Simulation summary

Task: estimate the GGA-PBEsol result for Cd$_{4}$ZnS$_{4}$Te (Imm2).
Answer: ρ 5.068 g/cm^3, mean NN distance 2.508 Å, unit-cell parameter a 4.154 Å, cell parameter along the b axis 4.155 Å, lattice constant c 29.27 Å and average distance from the Zn site to its 4 nearest neighbors 2.379 Å

Task: estimate the HSE result for Cs$_{2}$PdHgBr$_{6}$ (I4/mmm).
Answer: computed VBM–CBM gap 2.52 eV

Q: What does GGA-PBEsol give for Cu$_{2}$MnCl$_{4}$ (I$\bar{4}$)?
A: The bulk modulus is 33 GPa.

Q: What does GW (G₀W₀@r²SCAN) give for Al$_{4}$PAsSb$_{2}$ (Cm) (uniaxial strain ε = -3% along [001])?
A: The computed smallest direct gap is 1.826 eV.

Task: estimate the GGA-PBEsol result for Ta$_{11}$W (Cmmm) ((001) in-plane biaxial strain of +1.5%).
Answer: volume per atom 17.7 Å3/atom

Q: What does GGA-PBEsol give for Bi2S3 (Pccn)?
A: The volume per atom is 27.2 Å3/atom.
In the lab, Bi2S3 (Pnma) shows a volume of 25.11 Å³/atom (diffraction).

Task: estimate the GGA-PBEsol result for Ti4Pt7Ge6 (Im-3m) (at 2.5 GPa).
Answer: net magnetization 0.24 μ_B/atom

Q: What does SevenNet-0 (machine-learned potential) give for Sr$_{2}$Ti$_{2}$Sb$_{2}$OF$_{2}$ (I4/mmm)?
A: The volume per atom is 20.0 Å3/atom.